formula, space group, case, functional, remark, result, experiment
BaEuAuAs, F-43m, -, GGA-PBE, -, calculated density 7.98 g/cm^3; formation energy ΔEcp relative to the most competing phases 90 meV/atom; cohesive energy 3.41 eV atom⁻¹; density of states at the Fermi energy 0.13 per eV per atom, -
ZnHg3La2, P6/mmm, -, r²SCAN, -, net magnetic moment μ 0.0 Bohr magnetons per atom, -
MgB2N2, R-3m, -, HSE, -, computed Eg (direct) 5.46 eV; calculated density 3.44 g/cm^3, -
K2Pd3Se4, Fddd, no spin, r2SCAN+rVV10, -, calculated density 5.30 g/cm^3; cohesive energy 3.67 eV atom⁻¹, -
Fe3KO6, C2/m, -, r2SCAN+rVV10, -, computed Eg (direct) 0.50 eV, -
LiScPtSi, F-43m, -, r²SCAN, -, computed Eg (direct) 1.76 eV, -
PbScO2F, Cmcm, -, r2SCAN+rVV10, -, heat of formation -2.9 eV atom⁻¹, -
PtCs6SeI2, P4mm, -, HSE, -, computed Eg (direct) 2.42 eV, -
PbSe (lead monoselenide), R3m, -, r2SCAN+rVV10, -, net magnetic moment μ 0.0 Bohr magnetons per atom, -
NaMn2CuAs2, I41md, -, HSE, -, heat of formation -0.5 eV atom⁻¹, -
MnCuRbTe2, I-4m2, -, r2SCAN+rVV10, -, net magnetic moment μ 0.0 Bohr magnetons per atom, -
Na2CoFe2O5, P21, -, r²SCAN, -, computed Eg (direct) 0.99 eV, -
ThRhAs, F-43m, -, HSE, -, computed Eg (direct) 1.27 eV, -
CrNb3N4, Pm-3m, -, GGA-PBE, -, maximum on-site magnetic moment 2.40 Bohr magnetons; μ_0M_s 0.32 T; absolute value of the spin polarization at EF 0.0 %; energy change from FM to the most stable non-FM ordering 122 meV per magnetic atom, -
Eu2NI, R-3m, -, r²SCAN, -, net magnetic moment μ 3.5 Bohr magnetons per atom, -
Pt2ZrMgSb2, P-4m2, -, optB86b-vdW, -, heat of formation -0.8 eV atom⁻¹, -
TlInMo2O8, P-3m1, -, HSE, -, computed band gap 5.2 eV, -
LaB3O6 (lanthanum metaborate), Cc, -, r²SCAN, -, calculated density 5.08 g/cm^3; formation energy ΔEcp relative to the most competing phases 67 meV/atom; cohesive energy 6.87 eV atom⁻¹, "LaB3O6 (C2/c): density 4.219 g/cm³ (single crystal, calculated from X-ray cell)"
Sn2InNi, P4/nmm, -, r²SCAN, -, compression modulus 76 GPa, -
GaIn3Br4, Pmm2, -, r2SCAN+rVV10, without LO-TO splitting, highest-frequency Γ mode without LO–TO splitting 149 cm⁻¹, -
Mg2H7B, C2, -, HSE, -, computed Eg (direct) 5.19 eV, -
Pt2CdBi, P-6m2, -, r²SCAN, -, calculated density 13.82 g/cm^3; formation energy ΔEcp relative to the most competing phases 41 meV/atom; cohesive energy 3.98 eV atom⁻¹; density of states at the Fermi energy 0.41 per eV per atom, -
GaPO4, I-4, -, r2SCAN0, -, computed band gap 8.1 eV, GaPO4 (P3121): band gap 7.1 eV
CoRh2GeO6, R3, -, r2SCAN+U, the magnetic order is undecided, maximum on-site magnetic moment 2.56 Bohr magnetons; μ_0M_s 0.34 T; energy change from FM to the most stable non-FM ordering 0.2 meV per magnetic atom, -